Computed values

MACE-MPA-0 (machine-learned potential) gives Ga4Sb3As (space group Cm) (-1% biaxial strain in the (001) plane) an atomic volume of 28 Å³ per atom. GGA-PBEsol gives GeSi3 (space group Cm) (-3% biaxial strain in the (001) plane) an atomic volume of 20 Å³ per atom. r²SCAN predicts that trigonal AlC3Ti2W2 (space group P3m1, trigonal) (uniaxial strain ε = +1% along [0001]) has an atomic volume of 12 Å³ per atom. SevenNet-l3i5 (machine-learned potential) predicts that PtRu6CuAl8 (space group Pmmm) has an atomic volume of 14 Å³ per atom. PBE+D3(BJ) predicts that HfTe5 (space group Cmcm) (-2% biaxial strain in the (010) plane) has an atomic volume of 31 Å³ per atom. Experimentally, unstrained HfTe5 (Cmcm) has a volume of 32.95 Å³/atom (diffraction). DFT-LDA gives Ge3Si (space group P63mc) an atomic volume of 22 Å³ per atom. GGA-PBEsol predicts that rhombohedral ordered In0.5Al0.5N (space group R-3m, rhombohedral) has an atomic volume of 10 Å³ per atom. BLYP gives cubic potassium fluorosilicate (space group Fm-3m, cubic) an atomic volume of 15 Å³ per atom. As measured, it has a volume of 14.99 Å³/atom (diffraction). optB88-vdW predicts that NbBiCl (space group P3m1) has an atomic volume of 24 Å³ per atom. PET-MAD-S 1.6+D3(BJ) (machine-learned potential) predicts that orthorhombic AlB3Ga2N6 (space group Amm2, orthorhombic) (P = 3 GPa) has an atomic volume of 11 Å³ per atom. MACE-MPA-0 (machine-learned potential) predicts that trigonal C2HfSi (space group P3m1, trigonal) (uniaxial strain ε = -2% along [0001]) (remark: doubtful: it relaxed to a cell whose proportions differ from the given one's by over 8%) has an atomic volume of 13 Å³ per atom. PBE+U predicts that cubic Co3O12Rh4Sr (space group Im-3, cubic) has an atomic volume of 11 Å³ per atom. GGA-PBE predicts that monoclinic F4MnNa (space group P2_1/c, monoclinic) (under biaxial strain of +1% in the (001) plane) has an atomic volume of 14 Å³ per atom. When unstrained F4MnNa (P21/c) is measured, the volume is 12.78 Å³/atom (diffraction). DFT-LDA predicts that cubic ordered Sn0.25Si0.75C (space group P-43m, cubic) (uniaxial strain ε = -1% along [111]) has an atomic volume of 11 Å³ per atom. PET-OMAD-S (machine-learned potential) predicts that hexagonal LaO6Sc2Y (space group P-6m2, hexagonal) (uniaxial strain ε = +3% along [1-100]) has an atomic volume of 14 Å³ per atom. PET-MAD-S 1.6 (machine-learned potential) predicts that Li3Al2 (space group R-3m) (+1% biaxial strain in the (0001) plane) has an atomic volume of 17 Å³ per atom. DFT-LDA predicts that tetragonal BiO6Sn2Ta (space group I4/m, tetragonal) has an atomic volume of 14 Å³ per atom. MACE-MPA-0+D3(BJ) (machine-learned potential) gives wurtzite AlP (space group P63mc) (-2.4% biaxial strain in the (11-20) plane) an atomic volume of 20 Å³ per atom. GGA-PBEsol predicts that low cristobalite (silicon dioxide) has an atomic volume of 15 Å³ per atom. Experiment gives it a volume of 14.27 Å³/atom (296 K, diffraction). GGA-PBE predicts that PbFCl-type lanthanum oxyiodide (space group P4/nmm, tetragonal) has an atomic volume of 29 Å³ per atom. Experiment gives LaOI (P4/nmm) a volume of 26.12 Å³/atom (diffraction). GFN1-xTB (tight binding) gives orthorhombic Ge9Pb (space group Imm2, orthorhombic) (uniaxial strain ε = -3% along [100]) an atomic volume of 25 Å³ per atom. PBE+D4 predicts that tetragonal LaMg7 (space group P4/mmm, tetragonal) (under biaxial strain of -2% in the (001) plane) has an atomic volume of 25 Å³ per atom. GGA-PBEsol gives orthorhombic AsGaPSb (space group Pmm2, orthorhombic) an atomic volume of 26 Å³ per atom. GGA-PBEsol gives TaMo (space group R-3m) an atomic volume of 17 Å³ per atom. PET-OMAD-S (machine-learned potential) predicts that tetragonal BTO (P = 8 GPa) has an atomic volume of 12 Å³ per atom. Experiment gives BaTiO3 (P4mm) at ambient pressure a volume of 12.86 Å³/atom (diffraction). GGA-PBE predicts that tetragonal Ba2CaS6W (space group I4/m, tetragonal) has an atomic volume of 25 Å³ per atom. MACE-MPA-0 (machine-learned potential) predicts that tetragonal CoNiSi4 (space group I4_1/amd, tetragonal) has an atomic volume of 13 Å³ per atom. GGA-PBE gives orthorhombic Cu2Ge2HfTi (space group Cmmm, orthorhombic) an atomic volume of 16 Å³ per atom. GGA-PBEsol gives Mg2CdGe3O6 (space group Cm) an atomic volume of 14 Å³ per atom. MACE-MPA-0 (machine-learned potential) predicts that zeta′-Au5Sn has an atomic volume of 19 Å³ per atom. When it is measured, the volume is 17.88 Å³/atom (diffraction). rigid-ion Morse (force field) predicts that monoclinic Mg4O8SnZr (space group P2/m, monoclinic) has an atomic volume of 11 Å³ per atom. SevenNet-l3i5 (machine-learned potential) gives Ag2CuIn3Sn2 (space group Pm) (remark: doubtful: it relaxed to a cell whose proportions differ from the given one's by over 8%) an atomic volume of 23 Å³ per atom.